First-principles data

According to r2SCAN meta-GGA, monoclinic Br4I2K2Ti [C2/m] has a volume of 35 Å³/atom.

According to PET-OMat-S (machine-learned potential), hexagonal LiY3 [P63/mmc] has a volume of 30 Å³/atom.

According to PET-MAD-S 1.6 (machine-learned potential), In5P2As3 [C2] has a volume of 27 Å³/atom.

According to PET-OMAD-S (machine-learned potential), tetragonal HfMgPdZr [P4mm] has a volume of 19 Å³/atom.

According to PET-OMat-S (machine-learned potential), hexagonal NiZn3Zr2 [P63/mmc] has a volume of 16 Å³/atom.

At the DFT (PBEsol) level, tetragonal Ni3Sn [I4/mmm] shows a volume of 12 Å³/atom. In experiments on Ni3Sn (Fm-3m), the volume is 13.37 Å³/atom (diffraction).

According to PET-MAD-S 1.6+D3(BJ) (machine-learned potential), Ga6AsP5 [R3] has a volume of 20 Å³/atom.

According to r2SCAN meta-GGA, NiO2F [C2221] has a volume of 9 Å³/atom.

According to DFT (PBEsol), Sc5Ti3As8 [Cm] has a volume of 19 Å³/atom.

According to r2SCAN meta-GGA, cubic Hf6In2S [Fm-3m] has a volume of 21 Å³/atom.

According to PET-OMat-S+D3(BJ) (machine-learned potential), rhombohedral Mg2STe4Zn3 [R3m] has a volume of 28 Å³/atom.

According to rev-vdW-DF2, Bi2InSbSTe5 [Pm] has a volume of 32 Å³/atom.

At the PET-MAD-S 1.6+D3(BJ) (machine-learned potential) level, cubic BiIrTh [F-43m] shows a volume of 26 Å³/atom.

According to MS0, tetragonal Hf3La4 [I4/mmm] has a volume of 29 Å³/atom.

At the MACE-MPA-0 (machine-learned potential) level, monoclinic AsBi2LaTeY3 [C2/m] shows a volume of 31 Å³/atom.

At the r2SCAN meta-GGA level, orthorhombic Ir2Mo [Pnma] shows a volume of 15 Å³/atom.

At the PET-OMat-S (machine-learned potential) level, monoclinic CuInSTe [Cc] shows a volume of 26 Å³/atom.

At the DFT (PBEsol) level, tetragonal Ba3Sn2 [P43212] shows a volume of 38 Å³/atom.

According to PET-OMat-S (machine-learned potential), rhombohedral CoMn3Mo2 [R-3m] has a volume of 12 Å³/atom.

According to rVV10, trigonal Cr2PdTe6 [P-31m] has a volume of 27 Å³/atom.

According to PET-OMAD-S (machine-learned potential), rhombohedral BaClNSr [R3m] has a volume of 25 Å³/atom.

At the PET-OMat-S (machine-learned potential) level, tetragonal ClKMoO5P [P4/nmm] shows a volume of 18 Å³/atom.

According to DFT (PBEsol), OsAl2 [I4/mmm] has a volume of 14 Å³/atom.

According to r2SCAN meta-GGA, Ga4As2PBi [P-42m] has a volume of 24 Å³/atom.

According to HSE06+D3, monoclinic Sb2SeTe2 [P21/m] has a volume of 31 Å³/atom. In the lab, Sb2SeTe2 (R-3m) shows a volume of 30.32 Å³/atom (302 K, diffraction).

According to PET-OMAD-S (machine-learned potential), triclinic Ba3CaF8O6W2 [P1] has a volume of 15 Å³/atom.

At the r2SCAN+rVV10 level, triclinic Ge4SSe7Sn4 [P1] shows a volume of 25 Å³/atom.

At the SevenNet-l3i5 (machine-learned potential) level, trigonal Sn2TaTi3 [P-3m1] shows a volume of 19 Å³/atom.

According to DFT (PBEsol), monoclinic Ba4Bi3SbZn2 [Cm] has a volume of 36 Å³/atom.

According to MACE-MPA-0 (machine-learned potential), hexagonal CoNi3 [P63/mmc] has a volume of 11 Å³/atom.

According to PET-OMAD-S (machine-learned potential), orthorhombic Ge4MoTi [F222] has a volume of 15 Å³/atom.

According to r2SCAN meta-GGA, monoclinic AlAs3B3P [Pm] has a volume of 15 Å³/atom.